CrRbF6 in R-3, No. 148, -2.4% equibiaxial strain in (0001) | HSEsol (remark: without LO-TO splitting) | highest zone-center phonon frequency: 701 cm-1
HfY3N4 in Cmmm, No. 65 | PET-OMat-S (machine-learned potential) (remark: without LO-TO splitting) | highest zone-center phonon frequency: 574 cm-1
TiCu2Ag2Se4 in I-42m, No. 121, in the unit cell of Ag2Cu2TiS4 | DFT-HSE06 (remark: without LO-TO splitting) | highest zone-center phonon frequency: 365 cm-1
In2BiLaO6 in Imm2, No. 44 | SevenNet-0+D3(BJ) (machine-learned potential) (remark: without LO-TO splitting) | highest zone-center phonon frequency: 597 cm-1
GaAl3N3As in Pm, +1.6% uniaxial strain along [100], other dimensions held | PET-OMat-S (machine-learned potential) (remark: without LO-TO splitting) | highest zone-center phonon frequency: 696 cm-1
AlLiTe2O8 in C2/m, No. 12 | DFT-r2SCAN (remark: without LO-TO splitting) | highest zone-center phonon frequency: 872 cm-1
Ni7Ru in Fm-3m, No. 225 | DFT-PBEsol (remark: without LO-TO splitting) | highest zone-center phonon frequency: 306 cm-1
Rb2PbCd2S4 in C2/m | DFT-HSE06 (remark: without LO-TO splitting) | highest zone-center phonon frequency: 293 cm-1
VTaN in P31m, No. 157 | MACE-MPA-0 (machine-learned potential) (remark: without LO-TO splitting) | highest zone-center phonon frequency: 496 cm-1
Al6RhTi in P4/mmm, No. 123 | DFT-HSE06 (remark: without LO-TO splitting) | highest zone-center phonon frequency: 368 cm-1
rubidium azide in I4/mcm, No. 140, in the unit cell of KN3 | DFT-r2SCAN (remark: without LO-TO splitting) | highest zone-center phonon frequency: 2129 cm-1; vs measured: unstrained RbN3 (I4/mcm): highest zone-centre phonon = 2008 cm⁻¹ (infrared)
BaTa2O6 in P4/mmm | DFT (LDA) (remark: without LO-TO splitting) | highest zone-center phonon frequency: 900 cm-1